Calculated properties

Calculations on Ni4GeSi3 in Pm, No. 6 with revPBE yield a DOS within ~0.2 eV of EF of 0.279 states/eV per atom. With r2SCAN+D3(BJ), we obtain for Al3PSb2 in Imm2, No. 44 (lattice parameters set to Ga3PSb2 values) a θD^el of 353.9 K. Calculations on YCrTeO6 in P-31c with r2SCAN yield a magnetic moment per atom of 0.3 Bohr magnetons per atom. Calculations on PdZrS4 in P2/m, No. 10 with HSEsol yield a theoretical smallest valence-to-conduction band gap at the same k-point of 1.083 eV. Calculations on Ca2TiNiO6 in P4/mmm with PET-OMat-S (machine-learned potential) yield a bulk elastic modulus of 138 GPa. Calculations on AlScLa2O6 in P4/mmm, No. 123 with WC yield a theoretical energy band gap of 2.9 eV. With PET-OMat-S+D3(BJ) (machine-learned potential), we obtain for magnesium tin nitride in P3m1, No. 156 a formation energy of -0.4 eV per atom. With PBEsol, we obtain for ZrNb2N3 in C2/m a formation energy of -1.5 eV per atom. Calculations on KRbAs2F12 in P-1, No. 2 ((001) in-plane biaxial strain of +1.6%) with MACE-MPA-0 (machine-learned potential) yield a strain energy of 0.636 meV per atom and an average in-plane stress (σxx + σyy)/2 (tensile > 0) of 0.386 GPa. With GFN1-xTB (tight binding), we obtain for tungsten(VI) sulfide in Pm-3m, No. 221 (remark: without LO-TO splitting) a top zone-centre optical mode of 425 cm^-1. With PBE, we obtain for NiMnP in P-62m, No. 189 ((0001) in-plane biaxial strain of -1.2%) a DOS within ~0.2 eV of EF of 0.535 states/eV per atom, a spin polarization ratio near the Fermi energy of -61.35 % and a largest local spin magnetic moment μ_spin of 2.291 μ_B. With revPBE, we obtain for Li3Cl2F in I4/mmm, No. 139 (remark: doubtful) a direction-averaged hole mass mh (harmonic mean) of 1.089 m0. Calculations on WTiO5 in Pmn2_1, No. 31 with PET-OMAD-S (machine-learned potential) (remark: without LO-TO splitting) yield a top zone-centre optical mode of 976 cm^-1. With LDA, we obtain for NiMnP2S6 in C2, No. 5 ((001) in-plane biaxial strain of -2.4%) an atomic volume of 17 Å³/atom. With rev-vdW-DF2, we obtain for Al2GaBN4 in Pmm2, No. 25 (under 2 GPa pressure) an electron effective mass of 0.33 m0. Calculations on TiZrN2 in P4/mmm, No. 123 with LAK yield a DOS within ~0.2 eV of EF of 0.421 states/eV per atom and an average vF of 7.237 10⁵ m/s. With vdW-DF-cx, we obtain for WPbSe4 in P2/m, No. 10 an atomic volume of 25 Å³/atom. Calculations on AlScYN3 in I4mm, No. 107 with PBEsol (remark: doubtful: the gap is so narrow that the bands may be inverted) yield a direction-averaged hole mass mh (harmonic mean) of 0.385 m0. With PBE, we obtain for NiFeF4 in Cmmm, No. 65 a density ρ of 4.380 g cm⁻³, a mean nearest-neighbor separation of 2.011 Å, an a-axis length of 6.667 Å, a lattice parameter b of 6.754 Å, a lattice constant c of 3.208 Å and a mean distance d_avg of the 6 nearest atoms from the Ni site of 2.068 Å. Calculations on sphalerite-type cadmium(II) telluride with r2SCAN yield an atomic volume of 35 Å³/atom. When it is measured, the volume is 34.01 Å³/atom (diffraction). With PBE, we obtain for HfTaC2 in P4/mmm (at 5 GPa) an a-axis length of 3.207 Å, a lattice constant c of 4.514 Å, a density ρ of 13.72 g cm⁻³, a mean nearest-neighbor separation of 2.257 Å, a shortest bond length from Ta to its first coordination sphere of 2.257 Å and a longest center-to-vertex distance in the Ta coordination polyhedron of 2.268 Å. Measurements on Ta0.5Hf0.5C (alloy, rock salt, Fm-3m) at ambient pressure find a density of 13.6 g/cm³ (X-ray diffraction). With SevenNet-l3i5 (machine-learned potential), we obtain for Pb2K2CS in P3m1, No. 156 a VRH shear modulus G of 10.35 GPa, an E_Hill of 25.99 GPa, an elastic stiffness constant C11 of 36.19 GPa, an elastic stiffness constant C12 of 9.45 GPa, an elastic stiffness constant C13 of 6.75 GPa and an elastic stiffness constant C33 of 40.96 GPa. Calculations on AlCoLa2O6 in P4/mmm, No. 123 (+2% biaxial (100) strain at constant perpendicular cell length) with PBE (remark: doubtful) yield a DOS within ~0.2 eV of EF of 0.234 states/eV per atom. With PBEsol, we obtain for AlCr3N in Pm-3m, No. 221 a νH of 0.302, a longitudinal wave velocity of the polycrystalline aggregate of 8.281 km/s, an aggregate shear-wave velocity VS of 4.414 km/s and a θD^el of 663.6 K.